TiSiO4 in Cmmm
functional: SevenNet-l3i5+D3(BJ) (machine-learned potential)
volume: 9.2 Å3/atom

Ti2SiGe in Pmmm, no. 47, uniaxially strained by -2% along [001]
functional: DFT (LDA)
volume: 14.4 Å3/atom

Sn4InPdY2 in P4/mmm, no. 123, uniaxially strained by -3% along [110]
functional: PET-OMat-S (machine-learned potential)
E_strain: 5.467 meV atom⁻¹
σ_uniaxial (tensile > 0): -2.511 GPa

CuNi2 in I4/mmm, no. 139
functional: DFT (LDA)
magnetization M: 0.26 Bohr magnetons per atom

corundum-type Mg4Ta2O9 in P-3c1, +2.4% biaxial strain in the (11-20) plane
functional: DFT (r2SCAN)
calculated minimum direct band gap: 4.778 eV

YLaO3 in P3m1, no. 156, (10-10)-plane biaxial strain: -1%
functional: DFT (PBEsol)
volume: 14.5 Å3/atom

ZrHfO4 in Pban, no. 50
functional: DFT (PBEsol)
energy per atom referenced to the P-4m2 atomic arrangement: -0.770 meV atom⁻¹

Sr2Fe2O5 in Ima2, no spin
functional: DFT (r2SCAN)
remark: doubtful: it includes the strain energy of another functional's geometry
total energy with respect to the ferromagnetically initialised solution: 1641 meV per Fe atom

SnCu2S3 in Cc, no. 9, (001)-plane biaxial strain: -3%
functional: DFT (PBE)
d_max from Sn to its first coordination shell: 2.544 Å
(001) out-of-plane strain: 2.352 %

TiTa2Nb2Ru5 in P4/mmm
functional: PET-MAD-S 1.6 (machine-learned potential)
elastic constant C44: 66.16 GPa
ν_H: 0.371
aggregate compressional wave velocity V_P: 4.601 km/s
v_t (polycrystal): 2.085 km/s
elastic Debye temperature θ_D: 280.0 K

Pb3Hf3C4Ge2 in P3m1, no. 156
functional: rev-vdW-DF2
DOS within ~0.4 eV of E_F: 0.397 states/eV per atom

hcp Hf in P63/mmc
functional: RPBE
volume: 23.0 Å3/atom
measured: volume 22.35 Å³/atom (diffraction)

Al2AsSb in R3m, no. 160, (0001)-plane biaxial strain: -0.75%
functional: PBE+D3
lowest zone-center optical phonon frequency (negative if imaginary): 59.80 cm⁻¹

VTi in P-6m2, no. 187
functional: MACE-MPA-0 (machine-learned potential)
E_form: 0.20 eV atom⁻¹

PdRuMn6 in P-6m2, no. 187, (0001)-plane biaxial strain: +0.75%
functional: DFT (PBEsol)
DOS within ~0.2 eV of E_F: 1.100 states/eV per atom
E_strain: 2.181 meV atom⁻¹
mean in-plane normal stress in the tension-positive convention: 3.846 GPa

Hf2PbBaO6 in P4/mmm, no. 123
functional: DFT (PBEsol)
remark: doubtful
electron effective mass m*: 0.83 mₑ